First-principles data

According to GGA-PBEsol, ordered Sc₀.₆Al₀.₄N (C2/m) has an average electronic part of the relative permittivity of 8.750.
At the revPBE level, Hf2NbMo3N6 (P-62m) shows a N(E) within ~0.4 eV of EF of 0.292 states/eV per atom.
At the GGA-PBE level, C on the N site (C_{N}) (next to 2 Nb and 4 Ta) in ordered Ta₀.₅Nb₀.₅N (Pmm2) (x_C = 25%) shows a N(E) within ~0.4 eV of EF of 0.340 states/eV per atom.
At the r²SCAN level, NiAs-type nickel sulphide shows a N(E) within ~0.4 eV of EF of 0.705 states/eV per atom.
At the revPBE+D3(BJ) level, a neutral missing N atom (v_{N}) (site 6 of 6) in GaIn₅N₆ (P3m1) (supercell size: 36 atoms) shows a calculated largest energy gap near the Fermi level of 0.346 eV and a calculated electronic gap between occupied and empty levels of 0.000 eV.
At the GGA-PBEsol level, RuO2 (P42/mnm) (remark: doubtful) shows a mean NN distance of 1.933 Å.
According to r2SCAN+rVV10, a sheet of NiPS3 (C2/m) (1 layer) (remark: not the ground state; doubtful: it includes the strain energy of another functional's geometry) has an E_f of -0.43 eV atom⁻¹.
According to PBE+D3(BJ), Sb on the Te site (Sb_{Te}) (site 3 of 4) in Mo₄SSe₃Te₄ (P3m1) (substitution level 1/12) (remark: doubtful) has a total spin moment per cell of 0.282 μ_B and a largest atomic spin magnetic moment of 0.038 μ_B.
At the LAK level, a nanosheet of tetradymite-type Bi₂Se₂Te (3 layers thick) shows a calculated bandgap energy of 1.11 eV. Measurements on bulk Bi2Se2Te (alloy, R-3m) find a band gap of 0.25 eV (ARPES at 10-80 K).
At the GGA-PBEsol level, the (100) surface of Ba3LaAs2 (Immm) (9.3 Å film) shows an E_surf of 0.42 J/m².
At the GGA-PBEsol level, GeO₆Si₂ (C2) shows a unit-cell edge length a of 8.665 Å, a b of 4.932 Å, a length of lattice vector c of 5.511 Å, a theoretical density of 3.170 g cm⁻³, a mean NN distance of 1.639 Å and an average distance d_avg from Ge to the 4 nearest atoms of 1.741 Å.
According to PBEsol+D3(BJ), a sheet of InS (P63/mmc) (4 layers) has a calculated minimum direct band gap of 1.005 eV. When bulk InS (β, orthorhombic) is measured, the smallest direct gap is 2.58 eV.
According to HSE06, a (10-10)-oriented film of aluminium arsenide (≈14 Å thick, As → P substitution at the outermost As sites) has a conduction band minimum below the vacuum level of 3.67 eV.
At the r²SCAN level, MoO₆TaV₂ (R3) shows a largest atomic spin magnetic moment of 2.084 μ_B.
At the MACE-MPA-0 (machine-learned potential) level, Ca₃N₄SrZn₂ (Amm2) shows an E_f of -0.70 eV atom⁻¹.
At the GGA-PBE level, AuCsO(100) (Cmcm) (8.7 Å thick film) shows a calculated bandgap energy of 0.99 eV.
At the HSE06 level, neutral antisite I on the Br sublattice (I_{Br}) in ordered CsI₀.₇₅Br₀.₂₅ (Im-3m) (supercell size: 32 atoms) shows a calculated largest energy gap near the Fermi level of 4.776 eV and a calculated electronic gap between occupied and empty levels of 4.776 eV.
According to GGA-PBEsol, CuPt-ordered InAs₀.₅Sb₀.₅(11-20) (R3m) (6.7 Å thick film) has an ionization potential (IP) of 4.75 eV.
At the GGA-PBEsol level, the (100) surface of beta-Ga2O3 (C2/m) (12.1 Å film) (remark: doubtful: it includes the strain energy of another functional's geometry) shows an E_surf of 0.66 J/m².
At the GFN1-xTB (tight binding) level, AlGe10Si (P1) (far pair) shows a pair interaction energy E_int (negative values indicate attraction) of 0.024 eV.
According to GGA-PBE, NbSi₄Ti (Amm2) (remark: doubtful: it includes the strain energy of another functional's geometry) has an E_f of -0.48 eV atom⁻¹.
According to GGA-PBEsol, vacancy-ordered double perovskite cesium hexabromostannate(IV) has an E_f of -1.43 eV atom⁻¹.
According to GGA-PBE, ordered GaP₀.₅Sb₀.₅(11-20) (R3m) (8.3 Å thick film) has an E_surf of 0.42 J/m².
According to GFN1-xTB (tight binding), S₈TaW₃ (P-6m2) has a bulk elastic modulus of 62 GPa.
According to LDA, CsHgSbS3 (Cmc21) has a directional harmonic mean hole mass ⟨1/mh*⟩⁻¹ of 0.695 m_0.
According to SCAN, KNa3Te2O6 (P-3) has a directional harmonic mean hole mass ⟨1/mh*⟩⁻¹ of 1.639 m_0.
At the HSE06 level, ordered InAs₀.₆Sb₀.₄(100) (I-4m2) (8.9 Å thick film) shows an ionization potential (IP) of 4.99 eV.
At the LDA level, hexagonal close-packed zinc metal(10-10) (9.0 Å thick film) shows a vacuum work function of 4.39 eV. Measurements on Zn (P63/mmc) find a work function of 4.27 eV (approximate, photoelectric threshold).
At the rSCAN level, neutral antisite In on the As sublattice (In_{As}) (next to 2 Ga and 2 In) in AsGaIn₂Sb₂ (Pm) (24-atom host supercell, chemical potentials taken from the elemental phases) (remark: doubtful: it includes the strain energy of another functional's geometry) shows a defect formation energy of 1.33 eV.
According to LDA, a nanosheet of AgP₂S₆Sc (P-31c) (1L) has an ionization potential (IP) of 6.31 eV.
According to MACE-MPA-0 (machine-learned potential), NbTi (I4₁/amd) has an E_f of 0.04 eV atom⁻¹.
At the r²SCAN level, PtW (Pmma) shows a N(E) within ~0.2 eV of EF of 0.590 states/eV per atom and an average vF of 4.313 10⁵ m/s.